* rhombohedral boron arsenide (R-3m, rhombohedral): r2SCAN+D3(BJ) calculated Eg 0.5 eV; vs experimental value: BAs (cubic (zinc blende), F-43m): band gap = 1.82 eV (single crystal, 300 K, UV-visible absorption)
* hexagonal CsCaP (P-62m, hexagonal): PBEsol E_f -0.2 eV/atom
* tetragonal Zr3Au2Ga (P4/mmm, tetragonal): HSE06 density of states within about 0.2 eV of the Fermi energy 0.651 states/eV per atom, elastic stiffness c11 125.4 GPa, elastic stiffness c12 133.9 GPa, elastic stiffness c13 113.5 GPa, elastic stiffness c33 199.2 GPa, elastic stiffness c44 80.13 GPa
* orthorhombic ordered AuBr0.25Cl0.75 (Amm2, orthorhombic): PBEsol E_f 0.1 eV/atom
* tetragonal Au4Cu2Ga (I4/mmm, tetragonal): r²SCAN a-axis length 5.847 Å, lattice constant c 6.750 Å, calculated density 14.17 g/cm³, average distance from each atom to its closest neighbor 2.668 Å
* monoclinic lead antimonate (C2/m, monoclinic): SevenNet-0 (machine-learned potential) wavenumber of the lowest-lying optical phonon at the Brillouin zone centre (negative if imaginary) 54.73 cm⁻¹
* monoclinic In6As2SeS3 (C2, monoclinic): PBEsol average distance between S and its 6 nearest neighbours 2.809 Å, average distance between Se and its 6 nearest neighbours 2.874 Å
* tetragonal ordered Ge0.125Si0.875 (P-4m2, tetragonal), -3% axial strain in the [001] direction: r2SCAN+rVV10 energy difference ΔE with respect to the unstrained lattice 7.354 meV per atom, uniaxial stress σ (positive in tension) -3.743 GPa
* monoclinic Ba2AgAuSb2 (Pc, monoclinic), +1% axial strain in the [100] direction: SevenNet-0 (machine-learned potential) energy difference ΔE with respect to the unstrained lattice 0.289 meV per atom, uniaxial stress σ (positive in tension) 0.281 GPa
* RuPt (P4/mmm): HISS wavenumber of the lowest-lying optical phonon at the Brillouin zone centre (negative if imaginary) 170.3 cm⁻¹
* K3LuNb2O8 (P-3m1): LDA effective mass of electrons 1.00 mₑ
* rhombohedral Ca2PtGaO6 (R-3, rhombohedral), pressure: 8 GPa: r²SCAN relative volume variation -4.042 %